{"formula": "monoclinic LiAgTiO3", "sg": "C2/c", "xc": "HSE06", "volume per atom [Å³ per atom]": 10.7}
{"formula": "rhombohedral GaGe2As", "sg": "R3m", "xc": "r²SCAN", "volume per atom [Å³ per atom]": 22.9}
{"formula": "Fe3GaSn2", "sg": "P6/mmm", "xc": "r²SCAN", "volume per atom [Å³ per atom]": 17.1}
{"formula": "orthorhombic Rb3MoO4", "sg": "Pnma", "xc": "r²SCAN+U", "volume per atom [Å³ per atom]": 20.9}
{"formula": "Li3Ag2F4", "sg": "P-3m1", "xc": "r²SCAN", "volume per atom [Å³ per atom]": 10.2}
{"formula": "orthorhombic La2TiO5", "sg": "Pnma", "experiment": "volume 15.46 Å³/atom (293 K, diffraction)", "xc": "HSE06", "volume per atom [Å³ per atom]": 15.4}
{"formula": "YPd3O4", "sg": "Pm-3n", "xc": "PBEsol", "volume per atom [Å³ per atom]": 12.0}
{"formula": "tetragonal AuAlTe2", "sg": "I-42d", "xc": "r²SCAN+rVV10", "volume per atom [Å³ per atom]": 29.6}